First-principles data

Sr2HfTiO6 (space group I4/m), (100) slab, 11.3 Å film by DFT (PBEsol) -> valence band maximum below the vacuum level 6.14 eV
zincblende aluminum phosphide, (110) slab, 3.9 Å film by PBE+D3(BJ) -> calculated Eg^dir 2.408 eV; vs expt.: bulk AlP (F-43m): smallest direct gap 3.62 eV (experimental value from Madelung's handbook)
SiO2 (silica) (space group I-4), (110) slab, 6.3 Å film by DFT (PBE) -> EA 4.65 eV; vs expt.: SiO2 (amorphous): electron affinity 0.9 eV (300 K, approximate)
In3AlGaN2As3 (space group Cm), (010) slab, 7.8 Å film by DFT (PBE) -> mean nearest-neighbour distance 2.165 Å, film thickness measured between the outermost atomic centers 7.178 Å, smallest interatomic separation 1.802 Å
Ag2NiSn (space group P4/nmm), (100) slab, 4.2 Å film by r2SCAN meta-GGA (remark: doubtful: it includes the strain energy of another functional's geometry) -> E_surf 0.99 J/m^2
MgZnAl4O8 (space group F-43m) by MACE-MPA-0+D3(BJ) (machine-learned potential) -> volume 9.5 A^3/atom
wurtzite boron nitride, (10-10) slab, 6.6 Å film by HSE06@PBE -> EA 1.06 eV; vs expt.: BN (cubic, F-43m): electron affinity -0.3 eV
LaSbTe, thin (100)-oriented layer, about 9 Å thick (on the ordered crystal's own axes) by DFT (PBE) -> EA 4.19 eV
Tl3AsSe2S (space group Cm), (010) slab, 4.8 Å film by DFT (PBEsol) -> EA 2.80 eV
orthorhombic rhodium germanide, (001) slab, 12.9 Å film by DFT (PBEsol) -> density of states within about 0.2 eV of the Fermi energy 0.458 states/eV per atom
SnGe2O6 (space group C2/c) by HSE06 hybrid DFT -> calculated Eg^dir 4.093 eV
chalcopyrite copper indium sulfide, (110) slab, 9.7 Å film by DFT (PBEsol) -> EA 4.47 eV; vs expt.: CuInS2 (chalcopyrite, I-42d): electron affinity 4.04 eV
Hf4ZrC5 (space group C2/m), (110) surface, 12.3 Å film by DFT (PBEsol) -> work function 3.74 eV
LuGe2NbO8 (space group I-4m2) by r2SCAN meta-GGA -> volume 11.7 A^3/atom
Ga2AlAs3 (space group P3m1) by DFT (PBEsol) -> lattice parameter a 4.024 Å, cell length c 9.846 Å
PrAg2Si2 (space group I4/mmm), (100) slab, 4.2 Å film by r2SCAN meta-GGA -> magnetic moment 0.47 Bohr magnetons per atom